DFT results

[SevenNet-0+D3(BJ) (machine-learned potential)] rhombohedral ZnGeN₂ (#160): formation enthalpy = -0.16 eV per atom
[DFT-PBEsol] SiGe (Imm2), -1.6% uniaxial strain along [100]: theoretical Eg^dir = 0.270 eV
[vdW-DF2] orthorhombic NiPtGeSi (#31): N(E) within ~0.2 eV of EF = 0.259 states/eV per atom
[DFT-PBE] Fe4Mn (R-3m), at 4.5 GPa: volume per atom = 10.4 Å³ per atom
[PET-OMat-S+D3(BJ) (machine-learned potential)] hexagonal Al₂Se₃ (#169), under 2 GPa: volume per atom = 22.8 Å³ per atom [lab value: Al2Se3 (Cc) at ambient pressure: volume = 24.63 Å³/atom (diffraction)]
[WC] hexagonal PbCdLi₂ (#187): N(E) within ~0.2 eV of EF = 0.459 states/eV per atom, Fermi-surface average of vF = 8.732 10⁵ m/s
[MACE-MPA-0 (machine-learned potential)] TaNb4N5 (P-6m2), -1.2% biaxial strain in the (11-20) plane: volume per atom = 10.8 Å³ per atom
[DFT-r2SCAN] orthorhombic TaOS (#65): formation enthalpy = -1.88 eV per atom